DFT results

crystal; symmetry; case; theory; remark; result; expt.
macedonite (PTO); -; +4.5% uniaxial strain parallel to [110]; PBEsol; -; "lattice constant a 3.963 Å; mean distance to the nearest neighbour 2.022 Å; shortest distance from Ti to its first shell of neighbours 1.789 Å; longest distance from Ti to its first shell of neighbours 1.998 Å"; unstrained PbTiO3 (P4mm): a = 3.9, c = 4.151 Å (diffraction)
Al3As2Sb; P2/m; -; PET-MAD-S 1.6 (machine-learned potential); -; bulk modulus 77 GPa; -
η2-AlCu; C2/m; +1.6% uniaxial strain along [100], other dimensions held; PBEsol; -; "mean distance to the nearest neighbour 2.462 Å; shortest distance from Cu to its first shell of neighbours 2.404 Å; longest distance from Cu to its first shell of neighbours 2.758 Å"; -
ordered W0.375Mo0.625N; P-3m1, trigonal; biaxially strained by -2% in the (0001) plane; r2SCAN; -; "density of states within about 0.4 eV of the Fermi level 0.346 states/eV per atom; mean in-plane stress, positive in tension -16.89 GPa"; -
chalcopyrite zinc germanium arsenide; -; +4.5% (001) biaxial strain, out-of-plane dimension fixed; PBEsol; -; "energy relative to the unstrained cell 38.16 meV/atom; mean in-plane stress, positive in tension 5.623 GPa"; -
HfSn3O8; P-4m2; -; PBEsol; -; computed smallest direct gap 1.142 eV; -
fcc nickel; -; -; LDA; -; "density of states within about 0.2 eV of the Fermi level 1.616 states/eV per atom; mean Fermi velocity 2.949 10⁵ m/s; spin polarisation near the Fermi level -79.25 %; largest spin moment on one atom 0.619 μB"; ordered moment = 0.62 μB (for Ni, neutron scattering)
CuGaSe2; I41/amd; -; r2SCAN; doubtful: it includes the strain energy of another functional's geometry; energy relative to the I-42d structure 259.7 meV/atom; -
SnMg2SiAs4; I-4, tetragonal; biaxially strained by -2% in the (110) plane; HSE06; -; computed smallest direct gap 1.915 eV; -
lithium hexafluoroaurate; R-3, rhombohedral; biaxially strained by +1.6% in the (0001) plane; r2SCAN; without LO-TO splitting; highest zone-center phonon frequency 624 cm-1; -
VNbCe2O8; I-4, tetragonal; -; PBEsol; -; largest spin moment on one atom 0.668 μB; -
Ba2TiZrO6; P4/mmm; at 3 GPa; HSE03; -; computed band gap 2.98 eV; Ba2TiZrO6 (alloy, Pm-3m) at ambient pressure: band gap = 3.3 eV (diffuse reflectance)